Computed values

wurtzite SiGe (space group P63mc), +3.6% biaxial strain in the (0001) plane by GFN1-xTB (tight binding) => V/N 24.5 A^3/atom
CuPt-ordered GaP0.5As0.5, uniaxial strain ε = +2.4% along [0001] by GFN1-xTB (tight binding) => V/N 23.5 A^3/atom
beta-MgCl2 (space group P-3m1), +0.5% biaxial strain in the (0001) plane by LDA => V/N 20.9 A^3/atom [experimental value: unstrained MgCl2 (P-3m1): volume 22.68 Å³/atom (diffraction)]
GeTiSe4 (space group #65) by GGA-PBE => V/N 23.8 A^3/atom
Li4CrMn3O8 (space group P-1) by PBE+U => V/N 9.4 A^3/atom
Au4PdIn2Sn (space group #25) by GGA-PBEsol => V/N 19.5 A^3/atom
AgNiIn2 (space group #25), at 16 GPa by LDA => V/N 15.3 A^3/atom
HfWO5 (space group #31), uniaxial strain ε = -0.5% along [100] by SevenNet-0+D3(BJ) (machine-learned potential) => V/N 14.4 A^3/atom